First-principles data

## delafossite-type CuTaN2
r²SCAN results
incompressibility: 220 GPa

## CuGeI3 (space group P21/m)
r2SCAN+rVV10 results
magnetization M: 0.00 μB per atom

## tetragonal CaFe2Si2 (space group No. 139)
r²SCAN results
cell volume per atom: 15.8 Å^3/atom

## B- and P-decorated Σ7(21-30) boundary of Ru
PBE results
γ_GB: -0.285 J/m2
embrittlement potency: 0.454 eV per solute
segregation energy of the most weakly bound segregant: -1.53 eV
grain boundary expansion: 0.741 Å

## Be3Te2IBr (space group I-42d), Li on Be's site
the study of a defect (r2SCAN, against HSE06's band edges, with one trapped carrier's self-interaction removed) results
formation energy of the defect with the Fermi level at mid-gap, under growth conditions that favour it: 0.47 eV

## tetragonal LuHfCu4 (space group No. 123)
r²SCAN results
density: 10.83 g/cc
signed distance to the hull of all other phases (positive above): 53 meV/atom
cohesive energy of the solid: 4.55 eV per atom
DOS at E_F: 0.33 per eV per atom

## A-type Pr2O3 (space group No. 164)
r²SCAN results
density: 6.85 g/cc
experimental value: density 7.07 g/cm³ (hexagonal, printed as relative density)

## hexagonal PaIr3B2 (space group No. 191)
r²SCAN results
cell volume per atom: 14.5 Å^3/atom

## (0001) surface of osmium strained by +1% and held at 25 °C under a pressure of 10 Pa
PBE results
minimum site-exchange energy with the second layer: 0.00 eV
energy barrier for O + H: 1.61 eV
barrier to reaction between OH and H: 0.82 eV
log10 of the surface cleaning time in seconds: 13.4

## orthorhombic TlHgAsS3(001) (space group No. 64)
HSE06, with the vacuum from r2SCAN+rVV10 results
ionisation energy calculated with HSE06: 4.98 eV
HSE06 electron affinity of the most stable surface: 2.91 eV

## rhombohedral Zr2Ir3Ga (space group No. 166)
a learned potential, on a structure that the potential relaxed and DFT didn't results
mean atomic volume of the structure optimised with a machine-learned potential and not with DFT: 16.40 Å^3/atom
formation energy from a machine-learning potential on its own relaxed structure without DFT relaxation: -0.805 eV per atom
energy relative to competing phases from a machine-learning potential, on a geometry optimized with the potential but not with DFT: 63 meV/atom

## α-ZrNCl
r2SCAN+rVV10 results
cell volume per atom: 19.6 Å^3/atom
experimental value: ZrNCl (R-3m): volume 17.29 Å³/atom (diffraction)